Simulation summary

CaCu5-type LaCo₅ (P6/mmm), biaxial ε∥ = +2%, (0001) plane
functional: PBEsol
density of states within about 0.2 eV of the Fermi level: 1.611 states/eV per atom
spin polarisation near the Fermi level: -81.23 %
largest spin moment on one atom: 1.588 μB
energy relative to the unstrained cell: 6.330 meV/atom
mean in-plane stress, positive in tension: 3.090 GPa
experiment: unstrained LaCo5 (P6/mmm): ordered moment = 1.6 μB (for Co, 293 K, time-of-flight neutron powder diffraction)

CdCl₂ (R3̄m), +1.5% [11̄00] uniaxial strain
functional: LDA
energy relative to the unstrained cell: 0.813 meV/atom
uniaxial stress, positive in tension: 0.743 GPa

ScAlO₃ (R3c)
functional: rigid-ion Morse (force field)
volume: 10.0 Å³ per atom
experiment: ScAlO3 (Pnma): volume = 9.30 Å³/atom (283 K, diffraction)

ScCu₂InO₄ (C2/m)
functional: MS2
calculated smallest direct gap: 1.270 eV

TiSb (F4̄3m)
functional: r2SCAN
density of states within about 0.2 eV of the Fermi level: 1.239 states/eV per atom
mean Fermi velocity: 2.362 10⁵ m/s
energy relative to the P63/mmc structure: 705.1 meV/atom

ordered In₀.₅Ga₀.₅AlO₃ (R3), biaxial ε∥ = -1.6%, (0001) plane
functional: PET-OMat-S (machine-learned potential)
volume: 9.9 Å³ per atom

H₃AlO₃ (P2₁2₁2₁), biaxial ε∥ = +1%, (001) plane
functional: PBEsol
calculated smallest direct gap: 5.502 eV

MgZn₂O₃ (P3m1)
functional: LDA
volume: 11.4 Å³ per atom

Nb2S5 (I4/mmm), at 4 GPa
functional: PBE
density of states within about 0.2 eV of the Fermi level: 0.404 states/eV per atom

CsCl-type IrGa (Pm3̄m)
functional: r2SCAN
remark: without LO-TO splitting
highest zone-center phonon frequency: 173 cm⁻¹

ordered Si₁.₅Ge₁.₅N₄ (Pm), biaxial ε∥ = +1.5%, (010) plane
functional: PBEsol
calculated band gap: 2.86 eV

MgGeAs2 (I-42d), on the lattice of MgSiAs2
functional: PBEsol
elastic Debye temperature: 265.9 K

Zr5AuSn3 (P63/mcm)
functional: PBEsol
density of states within about 0.4 eV of the Fermi level: 0.761 states/eV per atom

ordered Sn₀.₅Si₀.₅O₂ (Cmmm), +0.8% [100] uniaxial strain
functional: PBEsol
volume: 10.0 Å³ per atom

LuS (F4̄3m)
functional: PBE+D3(BJ)
density of states within about 0.2 eV of the Fermi level: 0.483 states/eV per atom
mean Fermi velocity: 6.030 10⁵ m/s
energy relative to the rocksalt structure: 495.2 meV/atom

Cr₂O₃ (R3̄c), biaxial ε∥ = -0.5%, (0001) plane
functional: PBEsol+U
net magnetic moment: 0.00 μB per atom

ordered SnS₁.₂₅Se₀.₇₅ (R3m), (0001)-plane biaxial strain: +1.6%, cell clamped out of plane
functional: LDA
energy relative to the unstrained cell: 3.822 meV/atom
mean in-plane stress, positive in tension: 1.632 GPa

Hf₄SnO₁₀ (C2/m)
functional: PBEsol
mean distance from the Sn site to its 8 nearest neighbours: 2.189 Å

Ti₃Co₃Ge₂Si (P6̄), shear strain of +3% between the [112̄0] and [11̄00] directions
functional: PET-OMat-S (machine-learned potential)
energy relative to the unstrained cell: 2.919 meV/atom
shear stress: 2.300 GPa

NbW₂Mo₂ (Fmmm), -1% [100] uniaxial strain
functional: PBE
volume: 16.3 Å³ per atom

cuprite (Cu₂O), +3% [111] uniaxial strain
functional: PBEsol
lattice constant a: 4.249 Å
density: 6.203 g/cm³
mean distance to the nearest neighbour: 1.840 Å
shortest distance from O to its first shell of neighbours: 1.840 Å
longest distance from O to its first shell of neighbours: 1.843 Å
mean transverse strain: -1.523 %
experiment: unstrained Cu2O (cubic, Pn-3m): a = 4.26 Å, density = 6 g/cm³ (298 K)

Hf₄Co₇Ge₆ (Im3̄m), biaxial ε∥ = +2.4%, (110) plane
functional: PBEsol
energy relative to the unstrained cell: 18.34 meV/atom
mean in-plane stress, positive in tension: 8.577 GPa

TiPt₃Si₃Ge (Pm), -2% [010] uniaxial strain
functional: MACE-MPA-0 (machine-learned potential)
volume: 15.5 Å³ per atom

PdNi₃Ge₂Si₂ (Pm), biaxial ε∥ = +0.8%, (100) plane
functional: LDA
remark: doubtful
energy relative to the unstrained cell: 1.495 meV/atom